CeNiSi2 [No. 63]; r²SCAN; silicon 3p occupation number per atom: 2.8; occupied Si 3p band centre relative to E_F: -3.39 eV
K2TiF8 [C2/m]; r²SCAN; mean Bader basin volume V_Bader of K: 20.5 Å^3; mean Bader basin volume V_Bader of Ti: 6.4 Å^3; mean Bader basin volume V_Bader of F: 15.7 Å^3
Ca5In2P6 [No. 55]; r²SCAN; E_f: -1.09 eV atom⁻¹
HfPd6Cu5 [No. 65]; r²SCAN; mean Bader basin volume V_Bader of Hf: 11.9 Å^3; mean Bader basin volume V_Bader of Pd: 16.3 Å^3; mean Bader basin volume V_Bader of Cu: 11.5 Å^3
Y3Mg3RhIrCu [No. 174]; r²SCAN; ρλ along the worst axis: 31.2 ×10⁻¹⁶ Ω m²
LuB12 [Fm-3m]; r²SCAN; G: 209 GPa; elastic modulus: 480 GPa; lateral contraction ratio ν: 0.14; crystal density: 4.91 g/cm^3; B: 225 GPa; universal anisotropy factor A_U: 0.27 [experimental value: density = 4.868 g/cm³ (UB12 type, powder, X-ray density), bulk modulus = 224.9 GPa (experimental value quoted from Czopnik et al.)]
Y5Ge6 [No. 65]; r²SCAN; L* value: 73; a* value: 2; colour coordinate b*: -2; CIELAB chroma C*: 3
ordered Rb0.5K0.5SrBi [No. 99]; r2SCAN+rVV10 shifted to the HSE06 gap; refractive index in the long-wavelength limit: 2.60; ε_inf: 6.74; refractive index at 589 nm: 3.26; zero-frequency electronic birefringence Δn(0): 0.052; 589 nm birefringence: 0.063; direct absorption edge (α = 1 μm⁻¹): 1.55 eV